When tetragonal Ta8Pb in I4/mmm, no. 139 is calculated with HSE06 hybrid DFT, the volume is 18.7 Å3/atom.

When tetragonal Au5GaP in P4/mmm, no. 123 is calculated with MACE-MPA-0 (machine-learned potential), the volume is 18.3 Å3/atom.

When wadsleyite (Mg2SiO4) in Imma (+1.2% biaxial strain in the (001) plane) is calculated with DFT (PBEsol), the volume is 9.8 Å3/atom. Experimentally, unstrained Mg2SiO4 (Imma) has a volume of 9.62 Å³/atom (diffraction).

When hexagonal lead telluride (PbTe) in P63/mmc, no. 194 (+2% uniaxial strain along [0001]) is calculated with DFT (PBEsol), the volume is 34.1 Å3/atom. When unstrained PbTe (Fm-3m) is measured, the volume is 33.60 Å³/atom (diffraction).

We ran SevenNet-0 (machine-learned potential) on tetragonal Ir4Rh5Ni in P4/mmm, no. 123 and found that its volume is 14.0 Å3/atom.

We ran DFT (PBEsol) on tetragonal SrIr2P2 in I4/mmm, no. 139 and found that its volume is 18.2 Å3/atom.

We ran PET-OMat-S (machine-learned potential) on orthorhombic In6AsSb5 in Pmm2, no. 25 and found that its volume is 35.3 Å3/atom.

When Cd3Hg2Se3TeS in Cm is calculated with PET-OMat-S (machine-learned potential), the volume is 30.7 Å3/atom.

When cubic RbVBr6 in F-43m, no. 216 is calculated with PET-OMat-S (machine-learned potential), the volume is 37.6 Å3/atom.

We ran HSE06 hybrid DFT on rhombohedral Ag2Zn3Tl3 in R32, no. 155 and found that its volume is 20.9 Å3/atom.

We ran r2SCAN+rVV10 on orthorhombic Sr4AuHg3 in Pmm2, no. 25 and found that its volume is 31.7 Å3/atom.

When orthorhombic SrMg5Ga2 in Immm, no. 71 is calculated with r2SCAN meta-GGA, the volume is 23.9 Å3/atom.

We ran r2SCAN+D3(BJ) on monoclinic C6H12 in P21/c, no. 14 (at 2 GPa) and found that its volume is 6.5 Å3/atom. In experiments on C6H12 (P21/c) at ambient pressure, the volume is 8.02 Å³/atom (110 K, diffraction).

We ran DFT (PBEsol) on orthorhombic SrCu2O3 in Cmmm, no. 65 (-3% uniaxial strain along [001]) and found that its volume is 12.8 Å3/atom.

We ran MACE-MPA-0 (machine-learned potential) on V3Ni in Pm-3n (+1.2% biaxial strain in the (001) plane) and found that its volume is 12.8 Å3/atom.

When monoclinic LaTlInSbSe4 in P2/m, no. 10 is calculated with TM, the volume is 29.5 Å3/atom.